According to r2SCAN+rVV10, AuO in C2/m has an incompressibility of 62 GPa. At the r2SCAN meta-GGA level, Gd$_{2}$O$_{2}$Se in P$\bar{3}$m1 shows an incompressibility of 113 GPa. According to r2SCAN meta-GGA, Sr11Cd6Sb12 in C2/m has a theoretical density of 5.41 g cm⁻³, a formation energy with respect to competing phases of -3 meV/atom and a cohesion energy of 2.94 eV/atom. At the r2SCAN meta-GGA level, Cd2Si2As3P in C2 shows a heat of formation of -0.22 eV/atom. According to r2SCAN+rVV10, Ge$_{3}$Se$_{4}$ in P2$_{1}$2$_{1}$2$_{1}$ has a heat of formation of -0.18 eV/atom. According to r2SCAN meta-GGA, La$_{6}$Ir$_{3}$Pt in P2$_{1}$/m has an incompressibility of 57 GPa. According to HSE06 hybrid DFT, 10H-SiC in P3m1 has a calculated direct gap E$_{g}$^dir of 4.12 eV, a theoretical density of 3.24 g cm⁻³ and a formation energy with respect to competing phases of -276 meV/atom. Experimentally, SiC (cubic, F-43m) has a smallest direct gap of 6.0 eV (300 K). Experimentally, SiC (phase not stated) has a density of 3.21 g/cm³ (300 K). At the evGW0 from r2SCAN level, orthorhombic LiMgN shows a smallest direct gap from eigenvalue self-consistent GW0 of 4.33 eV. Experimentally, LiMgN (alloy, Fm-3m) has a band gap of 3.3 eV. According to DFT (PBEsol), In2SbSe in P4/mmm has a theoretical density of 6.91 g cm⁻³, a formation energy with respect to competing phases of 26 meV/atom and a total density of states (TDOS) at E$_{F}$ of 0.33 per eV per atom. According to r2SCAN meta-GGA, RuNbO$_{4}$ in Cmmm has a G-modulus of 84 GPa and an elastic modulus (E) of 227 GPa. According to r2SCAN+rVV10, without spin-orbit coupling, over all directions, Ag$_{3}$AsS$_{4}$ in Pmn2$_{1}$ has an average electron effective mass of 0.23 m_0. According to r2SCAN+rVV10, NaBaSn in Pnma has a G-modulus of 8 GPa and an elastic modulus (E) of 22 GPa.